In the lab, BaMn2P2 (I4/mmm) shows an ordered moment of 4.2 μB (ThCr2Si2-type tetragonal, powder, for Mn, neutron diffraction). Calculations on tetragonal BaMn2P2 (I4/mmm) with rev-vdW-DF2 yield a spin magnetic moment of Mn of 1.44 μB.

In the lab, LiMnPO4 (Pnma) shows an ordered moment of 5.2 μB (olivine, for Mn, neutron diffraction). Calculations on lithiophilite (lithium manganese(II) phosphate) with HSE06+D3 (remark: D3 may have made this false) yield a spin magnetic moment of Mn of 4.23 μB.

In experiments on LuMnO3 (P63cm), the ordered moment is 3.7 μB (hexagonal, for Mn, 4.2 K). With HSEsol, we obtain for h-lutetium manganite (P63cm) a spin magnetic moment of Mn of 3.20 μB.

When Mn2VGa (Fm-3m) is measured, the ordered moment is -1.28 μB (for Mn, 295 K, neutron diffraction at room temperature) and the ordered moment is 0.71 μB (for V, 295 K, neutron diffraction at room temperature). With RPBE, we obtain for L21 Mn2VGa a spin magnetic moment of Mn of 1.50 μB and a spin magnetic moment of V of 0.92 μB.

With DFT (PBE), we obtain for higher manganese silicide Mn15Si26 a spin magnetic moment of Mn of 0.10 μB.

Calculations on trigonal Mn2ZnAs2 (P-3m1) with AM05 yield a spin magnetic moment of Mn of 2.80 μB.

In the lab, MnBr2 (P-3m1) shows an ordered moment of 5 μB (CdI2 type, for Mn). With B3LYP, we obtain for trigonal manganous bromide (MnBr2) (P-3m1) (remark: it relaxed far from the starting structure) a spin magnetic moment of Mn of 4.55 μB.

Measurements on MnPSe3 (R-3) find an ordered moment of 4.666 μB (layered rhombohedral, powder, for Mn, 15 K, neutron magnetic PDF). With PBEsol with its own U and V, we obtain for rhombohedral manganese selenophosphate (MnPSe3) (R-3) (r2SCAN+rVV10 optimized structure) a spin magnetic moment of Mn of 4.53 μB.

Measurements on BaMnO3 (hexagonal, P63/mmc) find an ordered moment of 3 μB (for Mn, 1.8 K). Calculations on hexagonal barium manganese trioxide (BaMnO3) (P63mc) with PBE+D3 yield a spin magnetic moment of Mn of 2.18 μB.

Experimentally, BaMnF4 (Cmc21) has an ordered moment of 4.8 μB (for Mn, neutron diffraction). With HSE06+D3, we obtain for orthorhombic barium manganese tetrafluoride (BaMnF4) (Cmc21) a spin magnetic moment of Mn of 4.20 μB.

Experimentally, Mn2SiO4 (Pnma) has an ordered moment of 2.56 μB (tephroite, single crystal, for Mn, 20 K, M1 site, antiferromagnetic component, in applied magnetic field, polarized neutron diffraction). Calculations on dimanganese silicate olivine with SCAN yield a spin magnetic moment of Mn of 4.21 μB.

Calculations on full-Heusler Ru2MnSi with revPBE+D3 yield a spin magnetic moment of Mn of 2.88 μB.